DFT-HSE06 gives LaTiPt2Ge2 (P-3m1, trigonal) (using the LaTiNi2Ge2 cell parameters) a density of states within about 0.2 eV of the Fermi level of 0.350 states/eV per atom.
LAK predicts that CO2 (P42/mnm) (at 8 GPa) has an onset of strong absorption (10 per μm) of 8.354 eV, a reflectance at 589 nm of 6.267 %, a refractive index at 589 nm of 1.668, an extinction coefficient at 589 nm of 0.000, a refractive index at 193 nm of 1.912 and an extinction coefficient at 193 nm of 0.000. Experimentally, CO2 (solid, Pa-3) at ambient pressure has a refractive index of 1.41 (at 589 nm).
DFT-r2SCAN predicts that a sheet of HfS2 (remark: without LO-TO splitting) has a top optical phonon of 329 cm⁻¹.
DFT-HSE06 gives Sr4PBiS (I4mm, tetragonal) (pressure: 2 GPa) a volume of 33.5 Å³ per atom.
DFT-r2SCAN gives YCoIn5 (P4/mmm, tetragonal) a volume of 22.0 Å³ per atom.
DFT-r2SCAN gives Li4OBr2 (I4/mmm, tetragonal) ((110) biaxial strain, ε = -1%) (remark: doubtful) a hole mass (harmonic mean over directions) of 1.845 m_e.
r2SCAN+SOC predicts that HfTa2Ge2 (P4/mbm, tetragonal) has a density of states within about 0.2 eV of the Fermi level of 0.223 states/eV per atom.
r2SCAN+D3(BJ) predicts that S (I4/mmm, tetragonal) (remark: without LO-TO splitting) has a top optical phonon of 750 cm⁻¹. Measurements on S (orthorhombic S8, Fddd) find a highest zone-centre phonon of 470 cm⁻¹ (powder, Raman).
HSE06+D3(BJ) predicts that C10H6Br2AgI4N2 (P-1, triclinic) (remark: doubtful: it includes the strain energy of another functional's geometry) has an energy of formation of 0.02 eV per atom.
B3PW91 predicts that Ga5P3Se3 (Pmm2, orthorhombic) has a theoretical smallest direct gap of 2.009 eV.
OFR2 predicts that BaCa2NP (P4/mmm, tetragonal) (pressure: 4.5 GPa) has a volume of 22.4 Å³ per atom.
HSE06+D3 gives C14H12Br4 (P-1) (at 0.5 GPa) a theoretical band gap of 3.29 eV.
SevenNet-l3i5 (machine-learned potential) predicts that Mo2Ga2C (P63/mmc, hexagonal) (-0.8% uniaxial strain parallel to [0001]) has an energy relative to the unstrained cell of 0.539 meV/atom and a uniaxial stress, positive in tension of -1.458 GPa.
DD-RSH-CAM gives beta-Li3TaO4 a theoretical smallest direct gap of 7.846 eV. In the lab, it shows a smallest direct gap of 4.85 eV (diffuse reflectance).
PBE0 gives Mg2BeCd2HgTe6 (Pm) a theoretical band gap of 2.57 eV.
DFT-HSE06 gives TlSe-type InGaSe2 (I4/mcm) (+2.4% biaxial strain in the (001) plane) a theoretical smallest direct gap of 0.471 eV, an energy relative to the unstrained cell of 4.842 meV/atom and a mean in-plane stress, positive in tension of 1.177 GPa.
PET-OMat-S (machine-learned potential) predicts that TaAu5 (P-62m, hexagonal) has an elastic constant C44 of 31.28 GPa, a Poisson's ratio (Hill average) of 0.367, a longitudinal speed of sound in a polycrystal of 3.542 km/s, a transverse speed of sound in a polycrystal of 1.621 km/s and an elastic Debye temperature of 208.8 K.
GLLB-SC gives SrPbZn2O2S2 (P3m1) a theoretical band gap of 4.08 eV.
DFT-PBEsol gives Co2PdPtNi8 (C2/m, monoclinic) a lattice constant a of 7.112 Å, a lattice constant b of 7.129 Å, a lattice constant c of 5.601 Å, a density of 10.96 g/cm³, a mean distance to the nearest neighbour of 2.476 Å and a β of the conventional cell of 108.5 °.
DFT-PBEsol predicts that Hg2Cd3S4Te (R3m, rhombohedral) has an energy of formation of -0.40 eV per atom.
r2SCAN+D3(BJ) predicts that BiSeI (P21/m, monoclinic) has a hole mass (harmonic mean over directions) of 2.650 m_e.
DFT-PBEsol predicts that Mn2CoZn (F-43m, cubic) (remark: not the ground state; without LO-TO splitting) has a top optical phonon of 272 cm⁻¹.
DFT-r2SCAN predicts that MgSbF5 (Immm, orthorhombic) has an energy of formation of -2.94 eV per atom.
MVS predicts that Cr3Pt4Cu (P4/mmm, tetragonal) (remark: not the ground state; doubtful) has a net moment of 1.15 μB per atom.